orthorhombic TiPtSi (Pnma) | r²SCAN | spin polarisation of the current, negative for the minority spin: 0.0 % | lowest plasma frequency of any direction: 0.92 eV | highest plasma frequency of any direction: 1.24 eV | resistivity times mean free path: 97.6 10⁻¹⁶ Ω m² | resistivity times mean free path, along the best axis: 78.6 10⁻¹⁶ Ω m² | resistivity times mean free path, along the worst axis: 131.6 10⁻¹⁶ Ω m²
tetragonal AlS4 (I4_1/amd) | r²SCAN | magnetic moment: 0.0 μB per atom
CrB-type CaSi (Cmcm) | r²SCAN | resistivity at 300 K of a square wire 8 nm wide in r2SCAN: 42.3 μΩ cm
trigonal SmSiBO5 (P3_1) | r²SCAN | largest coupling of a longitudinal thickness vibration: 0.3 % | largest longitudinal piezoelectric strain coefficient: 1.5 pC/N | largest longitudinal piezoelectric stress coefficient: 0.28 C/m² | largest transverse coefficient e31,f of a clamped film: 0.37 C/m² | largest longitudinal piezoelectric voltage coefficient: 18.1 mV m/N | largest harvesting figure e31,f²/ε: 1.6 GPa
hexagonal LiSc2CF3 (P6_3/mmc), temperature: 300 | Boltzmann equation in PET-MAD, on a structure that the potential relaxed and DFT didn't | mean lattice thermal conductivity at 300 K by the Boltzmann equation in a learned potential: 5.41 W/(m K) | lattice thermal conductivity in its best direction at 300 K by the Boltzmann equation in a learned potential: 6.31 W/(m K) | lattice thermal conductivity in its worst direction at 300 K by the Boltzmann equation in a learned potential: 3.63 W/(m K) | ratio of the best direction's lattice thermal conductivity to the worst's at 300 K by the Boltzmann equation in a learned potential: 1.74 | mean lattice thermal conductivity with one isotope of each element at 300 K by the Boltzmann equation in a learned potential: 5.43 W/(m K) | mean width of the phonons, as a share of their frequency, at 300 K by the Boltzmann equation in a learned potential: 4.3 %
monoclinic YBr4O(ClO2) (Pc) | HSE | computed band gap: 3.0 eV
CdZn(SeCN)4 (P21) | r²SCAN | volume: 25 Å³ per atom; vs experiment: CdZn(SeCN)4 (I-4): volume 21.24 Å³/atom (291 K, diffraction)
YMo2Si2C (P4/mmm) | r²SCAN | share of sunlight that a flat surface absorbs: 44 % | plasmonic quality −ε1/ε2 at 633 nm: 0.00 | reflectance at 633 nm: 56 % | transmittance of daylight through a film 10 nm thick: 23 % | contrast of the reflectance between polarisations at 633 nm: 2 points